Calculated properties

We ran PET-OMat-S (machine-learned potential) on a sheet of GeSb<sub>2</sub>Te<sub>4</sub> and found that its formation energy is -0.10 eV per atom.
We ran DFT (PBE) on TaNbO<sub>5</sub> (space group P1) (ordering with P1 symmetry, 67% of pairs unlike) (remark: doubtful: the cells may differ in a second way, such as a distortion that only some of them made, so their differences needn't come from the stated change) and found that its energy relative to the Pm order is -7.199 meV/atom.
When a nanosheet of Sb2SSeTe (+4.5% in-plane biaxial strain) is calculated with r²SCAN+D3(BJ), the energy relative to the unstrained cell is 30.65 meV/atom and the mean in-plane stress, positive in tension is 3.703 N/m.
When SnSi<sub>3</sub>O<sub>8</sub> (space group C2/m) is calculated with DFT (PBE), the hole mass (harmonic mean over directions) is 1.384 m_e.
We ran PBEsol0 on MoSeTe (space group P6<sub>3</sub>mc) and found that its calculated smallest direct gap is 2.543 eV.
When Ga<sub>3</sub>PAs<sub>2</sub> (space group Cc) is calculated with PET-OMat-S+D3(BJ) (machine-learned potential), the volume is 22.0 Å³ per atom.
We ran MACE-MPA-0 (machine-learned potential) on ZrTi<sub>2</sub>N<sub>3</sub> (space group Immm) (ε<sub>biax</sub> = -3% in the (001) plane, all other strains zero) and found that its energy relative to the unstrained cell is 36.87 meV/atom and its mean in-plane stress, positive in tension is -20.07 GPa.
When CrNbN2 (space group Fd-3m) is calculated with HSE06 hybrid DFT, the magnetic moment is 0.66 μB per atom.
When HfZr (space group P-6m2) ((0001) plane strained biaxially by +1%) is calculated with DFT (PBE), the volume is 23.2 Å³ per atom.
We ran MACE-MPA-0 (machine-learned potential) on Co<sub>3</sub>Pt<sub>2</sub>Cu<sub>3</sub> (space group P-4m2) (uniaxial strain ∥ [001]: +1.5%) and found that its energy relative to the unstrained cell is 1.069 meV/atom and its uniaxial stress, positive in tension is 1.834 GPa.
When pyrite-type PtP<sub>2</sub> is calculated with DFT (PBE), the calculated smallest direct gap is 1.471 eV.
When Co2Au (space group I4/mmm) is calculated with DFT-LDA, the magnetic moment is 1.11 μB per atom.
We ran DFT (PBE) on B19 TiPd (space group Pmma) (+4.5% uniaxial strain along [010]) and found that its lattice constant a is 4.513 Å, its lattice constant b is 2.925 Å, its lattice constant c is 4.845 Å, its density is 8.010 g/cm³, its mean distance to the nearest neighbour is 2.733 Å and its shortest distance from Pd to its first shell of neighbours is 2.733 Å. Experimentally, TiPd (Pmma) has a = 4.55 Å (powder, X-ray diffraction, on the paper's own axes).
When AlAsO<sub>4</sub> (space group I-4) ((001) plane strained biaxially by -1.6%) is calculated with DFT (PBEsol), the strain normal to the (001) plane is 1.142 %.
When AgBiSeTe (space group R3m) ((11-20) plane strained biaxially by -2.4%) is calculated with revPBE+D3(BJ), the volume is 30.3 Å³ per atom.
When TaMoN<sub>2</sub> (space group Imm2) is calculated with PET-OMat-S (machine-learned potential), the volume is 10.6 Å³ per atom.
We ran DFT (PBEsol) on ZnCdO2 (space group P4/mmm) (+3.6% biaxial strain in the (100) plane) and found that its density of states within about 0.2 eV of the Fermi level is 0.087 states/eV per atom, its energy relative to the unstrained cell is 20.79 meV/atom and its mean in-plane stress, positive in tension is 7.930 GPa.
When zinc blende ZnS (space group F-43m) is calculated with GW (G0W0 from PBE), the calculated smallest direct gap is 3.480 eV. Experiment gives it a band gap of 3.7 eV (sphalerite, 0 K).
We ran DFT (PBEsol) on Y3GaC (space group Pm-3m) (remark: doubtful) and found that its density of states within about 0.2 eV of the Fermi level is 0.236 states/eV per atom.
When a sheet of AgInI<sub>2</sub> (+1.6% uniaxial strain along the shortest lattice vector, other dimensions fixed) is calculated with LAK, the ionization energy is 5.73 eV.
We ran PET-MAD-S 1.6 (machine-learned potential) on Sn4GeC3 (space group P-43m) (remark: without LO-TO splitting) and found that its highest zone-center phonon is 535 cm⁻¹.
When HfCo<sub>5</sub>NiGe<sub>6</sub> (space group Cmm2) (uniaxial strain ∥ [100]: +2.25%) is calculated with DFT (PBEsol), the lattice constant a is 5.116 Å, the lattice constant b is 8.560 Å, the lattice constant c is 7.668 Å, the density is 9.569 g/cm³, the mean distance to the nearest neighbour is 2.421 Å and the shortest distance from Ge to its first shell of neighbours is 2.388 Å.
When SnPtS<sub>4</sub> (space group C2/m) ((100) plane strained biaxially by +1%) is calculated with r2SCAN meta-GGA, the calculated smallest direct gap is 1.396 eV.
When zinc-blende SiGe (space group F-43m) (under 2 GPa) is calculated with GW (G0W0 from PBEsol), the calculated band gap is 0.94 eV. Measurements on Si0.5Ge0.5 (alloy, amorphous) find an optical gap of 1.43 eV (film, hydrogenated a-Si,Ge:H, about 50 at.% Ge, magnetron sputtered, Tauc plot).